DFT results

crystal, space group, system, measured, method, remark, top zone-centre optical mode [1/cm]
ordered PtGe0.25Si0.75, R3m, -, -, PET-OMat-S (machine-learned potential), without LO-TO splitting, 306
MgSiN2, R3m, -1.5% biaxial strain in the (0001) plane, "unstrained MgSiN2 (wurtzite-derived orthorhombic, Pna21): highest zone-centre phonon 1026 cm⁻¹ (powder, Raman)", PBE, without LO-TO splitting, 1045
gallium(III) fluoride, R-3c, -, -, PBE, without LO-TO splitting, 623
ordered NaCl0.75Br0.25, I4/mmm, +1.5% (100) biaxial strain, -, PBE, without LO-TO splitting, 192
Na6CSe, P-6m2, -, -, MACE-MPA-0 (machine-learned potential), without LO-TO splitting, 313
α-strontium disilicide, -, +0.75% (001) biaxial strain, -, SevenNet-0 (machine-learned potential), without LO-TO splitting, 325
delta1-molybdenum mononitride, -, +1.6% (0001) biaxial strain, -, PBEsol, without LO-TO splitting, 497
tetragonal magnesium difluoride, -, -, "highest zone-centre phonon 511.2 cm⁻¹ (rutile, single crystal, 300 K, Raman spectroscopy)", PBEsol, without LO-TO splitting, 507
Li2TaNbO6, Amm2, -, -, PBEsol, without LO-TO splitting, 879
ordered Ge0.875Si0.125, P3m1, "uniaxial ε_[11-20] = -2.25%, ε_⊥ = 0", -, Tersoff (force field), without LO-TO splitting, 440
InAlS3, P63/mmc, -, -, PET-OMat-S (machine-learned potential), without LO-TO splitting, 431
Ag2InGaO4, P-6m2, -, -, MACE-MPA-0 (machine-learned potential), without LO-TO splitting, 595
RuCo3, Pm-3m, -, -, MACE-MPA-0 (machine-learned potential), without LO-TO splitting, 185
Ga2AlAs2Sb, Imm2, "-2.25% uniaxial strain along [100], other dimensions held", -, PBEsol, without LO-TO splitting, 366
La2ScYO6, P21/c, -, -, PBEsol, without LO-TO splitting, 627
4H-Ge, P63/mmc, -4.5% biaxial strain in the (0001) plane, "unstrained Ge (diamond type, Fd-3m): highest zone-centre phonon 301 cm⁻¹ (Raman scattering)", GFN1-xTB (tight binding), without LO-TO splitting, 258